Q: What does HSE06@PBE give for KSbSe2 (P2/c) (+1.5% uniaxial strain along [001])?
A: The computed lowest direct band-gap energy E_dir is 1.893 eV.

Q: What does r2SCANh give for Zn4CdMg3O8 (Pm) (under uniaxial strain of +2% in the [001] direction, other dimensions fixed)?
A: The computed lowest direct band-gap energy E_dir is 2.169 eV.

Q: What does PBE0@PBE give for MgRbBO3 (P63/mmc)?
A: The computed lowest direct band-gap energy E_dir is 6.863 eV.

Task: estimate the LDA result for TiSiC2 (P3m1).
Answer: computed lowest direct band-gap energy E_dir 1.291 eV

Q: What does SCAN give for Cd2SSe (Cm)?
A: The computed lowest direct band-gap energy E_dir is 1.176 eV.

Q: What does HSE06@PBE give for InBN2 (R3m) (at 10 GPa)?
A: The computed lowest direct band-gap energy E_dir is 1.967 eV.

Task: estimate the HSE06@PBE result for M'-TaLuO4 (under uniaxial strain of -1% in the [010] direction).
Answer: computed lowest direct band-gap energy E_dir 6.295 eV

Q: What does HSE06@PBE give for hexagonal GaInO3 (P63/mmc)?
A: The computed lowest direct band-gap energy E_dir is 3.625 eV.
In the lab, GaInO3 (β-Ga2O3 type, C2/m) shows a band gap of 3.3 eV (approximate).

Q: What does AM05 give for HfSiO4 (F-43m)?
A: The computed lowest direct band-gap energy E_dir is 5.057 eV.

Task: estimate the r2SCAN result for In4TeSe2S (R3m).
Answer: computed lowest direct band-gap energy E_dir 0.559 eV

Task: estimate the HSE06@PBE result for AgLi2Cl3 (C2/m).
Answer: computed lowest direct band-gap energy E_dir 4.780 eV

Q: What does HSEsol give for Ga3AlO6 (Cm)?
A: The computed lowest direct band-gap energy E_dir is 4.316 eV.
In experiments on Al0.5Ga1.5O3 (alloy, monoclinic beta, C2/m), the band gap is 5.15 eV (film, XPS energy loss onset).

Task: estimate the HSE06 result for SnSrTi2O6 (Amm2).
Answer: computed lowest direct band-gap energy E_dir 3.050 eV

Q: What does PBE give for AlGaIn2S6 (P-6m2)?
A: The computed lowest direct band-gap energy E_dir is 0.401 eV.

Q: What does HSE06 give for Bi2Sb2S3Te3 (R3m) (+1% biaxial strain in the (001) plane)?
A: The computed lowest direct band-gap energy E_dir is 0.536 eV.

Q: What does HSE06@PBE give for GeSi5 (I-4m2) (-0.75% isotropic strain within the (001) plane)?
A: The computed lowest direct band-gap energy E_dir is 1.234 eV.

Task: estimate the LDA result for SnO2 (P42/nmc) (cell parameters taken from ZrO2).
Answer: computed lowest direct band-gap energy E_dir 1.367 eV
As measured, unstrained SnO2 (rutile, P42/mnm) has a band gap of 3.7 eV (0 K).

Q: What does r2SCAN give for 3R-InSe?
A: The computed lowest direct band-gap energy E_dir is 0.692 eV.
Experiment gives it a smallest direct gap of 1.35 eV (rhombohedral).

Q: What does PBEsol give for wurtzite CdTe (P63mc) (-1% biaxial strain in the (0001) plane)?
A: The computed lowest direct band-gap energy E_dir is 0.702 eV.
In the lab, CdTe (wurtzite, P63mc) shows a band gap of 1.53 eV (nanostructure, micro-photoluminescence).

Q: What does TPSS give for monoclinic LiBO2?
A: The computed lowest direct band-gap energy E_dir is 6.070 eV.
Measurements on LiBO2 (P21/c) find an optical gap of 7.56 eV (vacuum-UV transmission cutoff).

Q: What does PBE give for Au3Rb3Sb2 (R-3m) (under uniaxial strain of -0.75% in the [0001] direction)?
A: The computed lowest direct band-gap energy E_dir is 1.186 eV.

Task: estimate the HSE06 result for ZnCdO2 (R3m) (cell parameters taken from MgZnO2).
Answer: computed lowest direct band-gap energy E_dir 0.968 eV

Q: What does GW (G₀W₀@PBE) give for BiSbSe2Te (R3m) (+2.4% isotropic strain within the (0001) plane)?
A: The computed lowest direct band-gap energy E_dir is 0.505 eV.
Measurements on unstrained BiSbSe2Te (tetradymite solid solution, R-3m) find a band gap of 0.3 eV (77 K, scanning tunneling spectroscopy).

Q: What does revPBE give for CdZnSSe (P3m1)?
A: The computed lowest direct band-gap energy E_dir is 0.790 eV.
When Cd0.5Zn0.5S0.5Se0.5 (wurtzite, P63mc) is measured, the band gap is 2.43 eV (film, 300 K, optical transmission).